Within DFT-r2SCAN, InTaZr₂ (space group #123) is found to have a calculated energy gap of 0.00 eV.

Within TASK, RbLiHgSe2 (space group I-4m2) is found to have a calculated energy gap of 1.91 eV.

Within DFT-HSE06, SnZnMg (space group #194) is found to have a calculated energy gap of 0.00 eV.

Within DFT-HSE06, W₂TiTa (space group #44) is found to have a calculated energy gap of 0.00 eV.

AlGaS₃ (space group #9) (uniaxial strain ε = +1% along [001]) was studied in DFT-HSE06, where its calculated energy gap equals 3.33 eV.

Within DFT-HSE06, Bi₂Sc₆SbS₃ (space group #12) (uniaxial strain ε = +1.6% along [010]) is found to have a calculated energy gap of 0.00 eV.

Within PBE0, NaNCO (space group R3m) is found to have a calculated energy gap of 6.68 eV.

GeSi₆C (space group #156) (lattice fixed to that of SnSi₆C) was studied in DFT-HSE06, where its calculated energy gap equals 0.00 eV.

Within B3LYP, InKO₂ (space group #166) is found to have a calculated energy gap of 3.85 eV.

Ag₄Nb (space group #87) ((001)-plane biaxial strain: -3%, cell clamped out of plane) was studied in WC, where its calculated energy gap equals 0.00 eV.

Cs₂N₃I (space group #127) was studied in DFT-HSE06, where its calculated energy gap equals 5.26 eV.

AlB2-type zirconium diboride was studied in MS2, where its calculated energy gap equals 0.00 eV.

Within r2SCAN+D3(BJ), Zn₂Hg₂CaTe₅ (space group #160) is found to have a calculated energy gap of 0.69 eV.

Zn₃MgS₄ (space group #215) (biaxial ε∥ = -1.5%, (001) plane) was studied in evGW0@PBEsol, where its calculated energy gap equals 3.74 eV. As measured, Zn0.75Mg0.25S (alloy, P63mc) has a band gap of 3.95 eV (film, 300 K, optical transmission).

C15 Co₂Ti (space group #227) (applied [001]–[110] shear of +1.8%) was studied in DFT-HSE06, where its calculated energy gap equals 0.00 eV.

Within DFT (LDA), RuTaWV (space group #216) is found to have a calculated energy gap of 0.00 eV.

Within sX-LDA, Au₂Nb (space group #191) is found to have a calculated energy gap of 0.00 eV.

Within DFT-r2SCAN, Y₄P₃Se (space group #139) is found to have a calculated energy gap of 0.00 eV.

Within r2SCAN0, Co₂BaF₆ (space group #162) (uniaxial strain ε = +0.8% along [11-20]) is found to have a calculated energy gap of 6.41 eV.

Within HSE06+D3(BJ), PtZrS₃Te (space group #156) (biaxial ε∥ = +0.5%, (0001) plane) is found to have a calculated energy gap of 0.29 eV.

Within DD-r2SCANH, In₄TlBr₅ (space group #71) is found to have a calculated energy gap of 1.89 eV.

Within DFT-PBEsol, Nb₃P₂ (space group #127) is found to have a calculated energy gap of 0.00 eV.

Within DFT-r2SCAN, Ga₄P₃As (space group #156) is found to have a calculated energy gap of 1.39 eV. In the lab, GaP0.75As0.25 (alloy, F-43m) shows a band gap of 2.12 eV (300 K, indirect, single-crystal epitaxial film, optical measurement).

cubic perovskite FeBaO₃ was studied in rSCAN, where its calculated energy gap equals 0.00 eV.